Compound  Space group  Case  Functional  Remark  Result  experiment
CsCu2Cl3  Cmcm  (001) plane strained biaxially by +1.6%, remaining dimensions unchanged  DFT (PBEsol)  -  hole mass (harmonic mean over directions) 3.338 m_e; energy relative to the unstrained cell 0.449 meV/atom; mean in-plane stress, positive in tension 0.408 GPa  -
VS2 (vanadium disulfide)  P-3m1  -  vdW-DF-C09  -  density of states within about 0.2 eV of the Fermi level 0.697 states/eV per atom; mean Fermi velocity 3.349 10⁵ m/s; shear modulus (Hill average) 43.39 GPa; Young's modulus (Hill average) 103.8 GPa; elastic constant C11 194.9 GPa; elastic constant C12 32.90 GPa  -
Mo (molybdenum)  Im-3m  -  SevenNet-0 (machine-learned potential)  -  volume 16 Å³ per atom  volume 15.59 Å³/atom (diffraction)
TaSi4C5  R3m  -  LAK  doubtful: it includes the strain energy of another functional's geometry  formation energy -0.1 eV per atom  -
B2 iron rhodium  -  -  DFT-LDA  -  net magnetic moment 2.1 μB per atom  saturation moment per atom 1.85 μB (CsCl-type, polycrystal, 52.0 at.% Rh; high-temperature ferromagnetic phase, extrapolated to 0 K, magnetization)
zinc-blende InAs  F-43m  +1% biaxial strain in the (110) plane  AM05  without LO-TO splitting  highest zone-center phonon frequency 208 cm⁻¹  unstrained InAs (F-43m): highest zone-centre phonon 215 cm⁻¹ (polycrystal, far-infrared reflectivity)
In2AlGaP3As  Pmm2  at 2 GPa  DFT (PBE)  -  longest distance from In to its first shell of neighbours 2.609 Å; change in volume -2.833 %  -
W3S5Te  -  2D sheet, isotropic in-plane strain of +1.5%  DFT (PBEsol)  doubtful  electron affinity 3.6 eV  -
HfTi2VS8  P2  -  DFT (PBE)  -  net magnetic moment 0.1 μB per atom  -
Ag2As2S3Te3  Cm  (001) plane strained biaxially by +1%, remaining dimensions unchanged  DFT (PBE)  -  mean distance to the nearest neighbour 2.478 Å; shortest distance from Ag to its first shell of neighbours 2.582 Å; longest distance from Ag to its first shell of neighbours 3.074 Å  -
KTaO3 (KTO)  Pnma  -  DFT (PBEsol)  -  volume 15 Å³ per atom  KTaO3 (Pm-3m): volume 12.69 Å³/atom (298 K, diffraction)
2H-tungsten diselenide  P63/mmc  biaxial ε∥ = -1%, (0001) plane  GLLB-SC  -  mean electron effective mass 0.43 electron masses  -